compound	symmetry	case	measured	theory	remark	result
monoclinic PtS2Se2Ti	P2/m	using the SnPtS2Se2 cell parameters	-	DFT (LDA)	-	electronic DOS g(E_F) 0.395 states/eV per atom
Al4PSb3	P-4m2	-	-	PET-MAD-S 1.6 (machine-learned potential)	-	volume per atom 27.0 Å^3/atom
monoclinic HfS8V2Zr	P2/m	spin polarisation off	-	r2SCAN+rVV10	doubtful	DOS near E_F (about ±0.4 eV) 0.547 states/eV per atom
La2FeAlO6	P4/mmm	at 12 GPa	-	DFT (LDA)	doubtful	largest atomic spin magnetic moment 1.856 Bohr magnetons
rhombohedral B2NP	R3m	+1.5% biaxial strain parallel to (0001)	-	DFT-PBE	-	lowest Γ-point phonon frequency excluding acoustic modes (imaginary reported as negative) 295.3 1/cm
Ag2Sn3	P-3m1	-3% uniaxial strain along [11-20], other dimensions held	-	vdW-DF	-	DOS near E_F (about ±0.2 eV) 0.433 states/eV per atom
cubic nonacobalt octasulfide (Co9S8)	Fm-3m	-	a = 9.93 Å (X-ray powder diffraction), density = 5.34 g/cm³ (pentlandite, X-ray cell)	DFT-PBE	-	a 9.789 Å; crystal density 5.571 g/cm³; average nearest-neighbor distance ⟨d_NN⟩ 2.144 Å; shortest S–neighbor distance in the first coordination shell 2.095 Å; longest center-to-vertex distance in the S coordination polyhedron 2.335 Å
InGa4AlAs6	P3m1	-0.5% uniaxial strain along [0001]	-	DFT-PBEsol	-	calculated E_gap 0.24 eV
delafossite CuInO2	R-3m	+2.25% biaxial strain in the (11-20) plane, other dimensions held	unstrained CuInO2 (3-layer polytype, R-3m): highest zone-centre phonon = 678 cm⁻¹ (powder, Raman)	PET-OMAD-S (machine-learned potential)	without LO-TO splitting	highest-frequency Γ mode without LO–TO splitting 596 1/cm
orthorhombic GeO4Si	Cmmm	uniaxial strain ∥ [001]: -2%	-	DFT-PBEsol	without LO-TO splitting	highest-frequency Γ mode without LO–TO splitting 885 1/cm
trigonal CrMoN2	P-3m1	P-3m1 atomic arrangement with 25% mixed pairs	-	DFT-r2SCAN	doubtful: it includes the strain energy of another functional's geometry	energy relative to the Cc ordering 9.481 meV/atom
trigonal Ba2O9SnSrZr2	P3m1	-	-	rigid-ion Morse (force field)	-	volume per atom 14.4 Å^3/atom
trigonal AsHgNSi	P3m1	-	-	MACE-MPA-0 (machine-learned potential)	-	enthalpy of formation 0.15 eV/atom
monoclinic manganese phosphorus trisulfide (MnPS3)	C2/m	-	-	DFT (LDA)	not the ground state; doubtful: it includes the strain energy of another functional's geometry	enthalpy of formation -0.38 eV/atom
orthorhombic GeSi3	Pmm2	-	-	DFT (LDA)	-	hole effective mass m_h* harmonically averaged over directions 0.180 mₑ
hexagonal cadmium selenide (CdSe)	P6_3/mmc	-	CdSe (P63mc): shear modulus = 15.3 GPa, Young's modulus = 50 GPa, Poisson's ratio = 0.37, longitudinal speed of sound = 3.86 km/s (single crystal, 300 K, piezoelectrically active mode), transverse speed of sound = 1.54 km/s (300 K)	PBE+D3(BJ)	-	G_VRH 13.94 GPa; isotropic Young's modulus in the Voigt–Reuss–Hill (VRH) scheme 39.13 GPa; energy difference ΔE vs. the rock salt (B1) structure 34.25 meV/atom; Voigt-Reuss-Hill Poisson ratio ν_VRH 0.404; polycrystalline longitudinal sound velocity 3.527 km s⁻¹; transverse elastic wave velocity in the polycrystal 1.417 km s⁻¹